{"formula": "ordered Bi4Te0.5Se2.5", "sg": "P2/m", "xc": "PET-OMAD-S+D3(BJ) (machine-learned potential)", "remark": "doubtful", "energy of mixing from Bi4Te3 and Bi4Se3 in the R-3m structure [meV/atom]": 11.03}
{"formula": "Ba2ZrTiO6", "sg": "Amm2", "xc": "PBE0", "calculated widest gap near the Fermi level [eV]": 5.086, "calculated gap between filled and empty levels [eV]": 5.086, "expt.": "Ba2ZrTiO6 (alloy, Pm-3m): band gap = 3.3 eV (diffuse reflectance)"}
{"formula": "Co3Pd2", "sg": "I4/mmm", "case": "(110) surface, 7.4 Å film", "xc": "DFT (PBEsol)", "density of states within about 0.2 eV of the Fermi level [states/eV per atom]": 1.075, "spin polarisation near the Fermi level [%]": -73.89, "largest spin moment on one atom [μB]": 2.048}
{"formula": "Li4Ag2InBi", "sg": "R3m", "xc": "revPBE+D3(BJ)", "density of states within about 0.4 eV of the Fermi level [states/eV per atom]": 0.254}
{"formula": "RhPt", "sg": "R-3m", "case": "Ni substituting for Pt, 25% Ni", "xc": "DFT (PBEsol)", "density of states within about 0.4 eV of the Fermi level [states/eV per atom]": 1.480, "spin polarisation near the Fermi level [%]": -10.28, "largest spin moment on one atom [μB]": 0.931}
{"formula": "CsRbK2Se6", "sg": "Cm", "xc": "DFT (PBEsol)", "hole mass (harmonic mean over directions) [m_e]": 1.363, "energy of mixing from RbKSe3 and CsKSe3 in the P1 structure [meV/atom]": -3.837}
{"formula": "FeNi3B4", "sg": "Pm", "xc": "DFT (PBEsol)", "density of states within about 0.4 eV of the Fermi level [states/eV per atom]": 0.423, "spin polarisation near the Fermi level [%]": -7.21, "largest spin moment on one atom [μB]": 0.596}
{"formula": "Ti5VC6", "sg": "C2/m", "case": "(010) facet, 9.0 Å thick layer", "xc": "PET-OMat-S (machine-learned potential)", "surface energy [J/m2]": 3.27}
{"formula": "Cu2AlGaS4", "sg": "P-3m1", "case": "F_i⁰, 32-atom supercell, elemental reference states", "xc": "DFT (PBE)", "defect formation energy [eV]": -1.75}
{"formula": "GeSiN2O", "sg": "P21", "case": "(100) surface, 14.4 Å film", "xc": "DFT (PBEsol)", "calculated band gap [eV]": 2.95}
{"formula": "Mg2CdZnO4", "sg": "P3m1", "case": "Vac_Cd⁰, 32-site supercell", "xc": "MS2", "net spin moment of the cell [μB]": 2, "largest spin moment on one atom [μB]": 0.457}
{"formula": "AlB5N6", "sg": "Cm", "case": "sheet, layer count 1", "xc": "rev-vdW-DF2", "remark": "doubtful", "ionization energy [eV]": 5.76}